DFT results

* YNiAuZn in R3m, (0001) in-plane biaxial strain of +0.75%: r2SCAN+SOC near-Fermi-level density of states (DOS, window half-width ≈ 0.2 eV) 0.533 states/eV per atom, average Fermi velocity 5.392 10⁵ m/s, energy difference ΔE with respect to the unstrained lattice 1.028 meV per atom, half-trace of the in-plane stress tensor (compression negative) 1.186 GPa
* ordered Mo0.25W0.75O3 in Pm: DFT (PBEsol) frequency of the lowest Γ-point optical mode (negative values denote imaginary frequencies) -94.19 cm^-1
* CuCo2Al3 in P4/mmm: DFT-LDA calculated band gap 0.00 eV
* HfMo2TiN2 in Pm: DFT (PBEsol) calculated band gap 0.00 eV
* CaZrSb2 in R3m: DFT (r2SCAN) near-Fermi-level density of states (DOS, window half-width ≈ 0.2 eV) 0.261 states/eV per atom, average Fermi velocity 5.299 10⁵ m/s
* NaMoTl2F6 in Fm-3m, (111) in-plane biaxial strain of +1%: hybrid DFT (HSE06) (remark: without LO-TO splitting) highest-frequency Γ mode without LO–TO splitting 521 cm^-1
* ZnInAlO4 in Imma: PET-MAD-S 1.6 (machine-learned potential) frequency of the lowest Γ-point optical mode (negative values denote imaginary frequencies) 103.6 cm^-1, directionally averaged lattice thermal conductivity κ_L at 300 K 13.18 W m⁻¹ K⁻¹, average lattice thermal conductivity of the isotopically pure crystal at 300 K 13.31 W m⁻¹ K⁻¹
* Al4SbAsBi2 in I-4: MACE-MPA-0 (machine-learned potential) elastic stiffness coefficient c44 27.77 GPa, Poisson's ratio (Hill) 0.317, isotropic aggregate V_P 3.961 km/s, transverse sound velocity v_t of the polycrystalline aggregate 2.050 km/s, elastic Debye temperature θ_D 220.9 K
* PtCu4 in I4/m: PET-OMat-S (machine-learned potential) K_0 162 GPa
* cesium bismuth bromide perovskite, (0001) in-plane biaxial strain of -1.5%: DFT (PBEsol) (remark: without LO-TO splitting) highest-frequency Γ mode without LO–TO splitting 190 cm^-1 [experimental value: unstrained Cs3Bi2Br9 (vacancy-ordered layered perovskite, P-3m1): highest zone-centre phonon = 190 cm⁻¹ (300 K, Raman spectroscopy)]
* Sb4Se3 in R-3m, under uniaxial strain of +2% in the [1-100] direction, other dimensions fixed: MACE-MPA-0+D3(BJ) (machine-learned potential) energy difference ΔE with respect to the unstrained lattice 2.550 meV per atom, uniaxial stress σ (positive in tension) 1.475 GPa
* Pd2InTi in P4/mmm: HISS calculated band gap 0.00 eV
* Ta2VCo in Immm: DFT (r2SCAN) (remark: doubtful) mass per unit volume 13.10 g/cm^3, average nearest-neighbor distance 2.688 Å, average distance d_avg from V to the 8 nearest atoms 2.688 Å
* Hf2SnS4Se2 in Cm: HSE06+D3(BJ) volume per atom 22.4 A^3/atom
* Pb2SbI in R-3m: revTPSS volume per atom 35.6 A^3/atom
* La4P3Se in I4/mmm: LAK near-Fermi-level density of states (DOS, window half-width ≈ 0.2 eV) 0.258 states/eV per atom
* Zn2GaNO2 in Cmc2_1: PET-OMat-S (machine-learned potential) K_0 135 GPa
* Li3Ga in Fm-3m, (110) in-plane biaxial strain of -2.4%: PET-OMat-S (machine-learned potential) (remark: without LO-TO splitting) highest-frequency Γ mode without LO–TO splitting 411 cm^-1
* wurtzite aluminum nitride in P6_3mc, [0001]–[11-20] shear strain: +3.38%: r2SCAN+D3(BJ) calculated direct band gap 4.907 eV [experimental value: unstrained AlN (2H, P63mc): band gap = 6.2 eV (300 K)]
* MgZn4Se4Te in Cm: DFT (PBEsol) calculated direct band gap 1.170 eV
* YInSe3 in R3c: r2SCAN+D3(BJ) (remark: doubtful: it includes the strain energy of another functional's geometry) formation energy -1.39 eV/atom
* ordered Ge0.25Si0.75 in C2/m: DFT (PBEsol) volume per atom 20.6 A^3/atom
* ordered Mg0.2Cd0.8S in R3m: DFT (r2SCAN) calculated direct band gap 1.802 eV
* gray selenium, (0001) in-plane biaxial strain of +1.5%: r2SCAN+rVV10 energy difference ΔE with respect to the unstrained lattice 0.508 meV per atom, half-trace of the in-plane stress tensor (compression negative) 0.297 GPa